We ran GGA-PBEsol on GaBiO3 [R-3c] and found that its hole mass (harmonic mean over directions) is 0.933 m_e.

When SnCdTe2 [P4/mmm] (on the lattice of PbSnTe2) is calculated with r2SCAN meta-GGA, the mean distance to the nearest neighbour is 3.228 Å and the mean distance from the Cd site to its 6 nearest neighbours is 3.228 Å.

We ran DSH on C4H8N2O3 [P21] (at 3 GPa) and found that its theoretical smallest direct gap is 8.566 eV.

We ran GGA-PBEsol on ZnBa2S3 [Pnma] (-0.8% biaxial strain in the (001) plane) and found that its volume is 25.4 Å³/atom. As measured, unstrained ZnBa2S3 (Pnma) has a volume of 26.74 Å³/atom (diffraction).

We ran r2SCAN meta-GGA on ThMn12-type TiBe12 and found that its density of states within about 0.4 eV of the Fermi level is 0.199 states/eV per atom.

When Pb2SrCaTe4 [P2/m] is calculated with GGA-PBEsol, the hole mass (harmonic mean over directions) is 0.281 m_e.

We ran GGA-PBEsol on ordered In0.6Ga0.4P0.6Sb0.4 [Imm2] and found that its formation energy is -0.13 eV/atom.

We ran DFT-LDA on Zn3Pb2Te5 [R3m] (at 3 GPa) and found that its electron effective mass is 0.59 m_e.

When Au2B [Pnnm] (at 4 GPa) is calculated with GGA-PBEsol, the density of states within about 0.4 eV of the Fermi level is 0.328 states/eV per atom.

When chrome carbide [Cmcm] (+1.2% uniaxial strain along [010]) is calculated with r2SCAN meta-GGA, the lattice constant a is 2.804 Å, the lattice constant b is 9.282 Å, the lattice constant c is 6.812 Å, the density is 6.745 g/cm³, the mean distance to the nearest neighbour is 1.957 Å and the shortest distance from Cr to its first shell of neighbours is 1.933 Å. In experiments on unstrained Cr3C2 (Pnma), the density is 6.68 g/cm³ (288 to 298 K).

When SnGaIr2Fe4 [P-4m2] is calculated with HSEsol, the density of states within about 0.2 eV of the Fermi level is 0.283 states/eV per atom, the spin polarisation near the Fermi level is 5.79 % and the largest spin moment on one atom is 3.348 μB.

When VNb2CN2 [P-3m1] is calculated with MACE-MPA-0 (machine-learned potential), the lowest optical phonon at the zone centre (negative if imaginary) is 87.77 cm⁻¹.